[r2SCAN+U] NiMnO(PO₄) [C2/c]: calculated min. direct gap = 1.00 eV
[DFT (PBE)] TbBi₂O₄I [P4/mmm] (remark: 4f moments left out): net magnetic moment μ = 0.00 Bohr magnetons per atom
[DFT (PBE)] NdFe4P12 [Im-3]: V/N = 14.0 Å³ per atom; vs experiment: volume = 14.00 Å³/atom (diffraction)
[r2SCAN+U] CsWCl6 [C2/c]: mass per unit volume = 3.68 g/cm³, energy relative to the most stable decomposition products = -9 meV per atom; vs experiment: density = 3.82 g/cm³ (single crystal)
[r2SCAN meta-GGA] Ra9Pr4W11O48 [P-4]: mass per unit volume = 7.34 g/cm³, energy relative to the most stable decomposition products = 53 meV per atom
[r2SCAN meta-GGA] Rh4Al3 [R-3]: mass per unit volume = 8.73 g/cm³, energy relative to the most stable decomposition products = 50 meV per atom, E_coh per atom = 5.60 eV atom⁻¹, DOS at the Fermi level = 0.54 per eV per atom
[HSE06 hybrid DFT] NaYMn₂O₆ [Pmc2₁]: calculated min. direct gap = 2.70 eV
[HSE06 hybrid DFT] KICl₂ (potassium iododichloride) [Amm2]: calculated band gap = 3.22 eV
[r2SCAN meta-GGA] Li10MnFeN4 [P6/mmm]: formation energy = -0.44 eV atom⁻¹
[DFT (PBE)] La₂Mg [I4/mmm]: V/N = 33.5 Å³ per atom
[DFT (PBE)] Na2CaBr4 [Fd-3m]: calculated min. direct gap = 4.31 eV
[an independent-particle absorption spectrum (r2SCAN+rVV10, shifted to HSE06's gap)] CdPt(BO₃)₂ [R3̄], gap: HSE06, wavelength: 589, thickness: 500: calculated offset of the absorption edge above Eg = 0.07 eV, variation of the optical absorption onset with polarisation = 0.05 eV, optical absorption coefficient α at 589 nm = 0.00 per μm, photovoltaic efficiency limit for an absorber thickness of 500 nm = 0.0 %, Abbe number (νd) = 22.1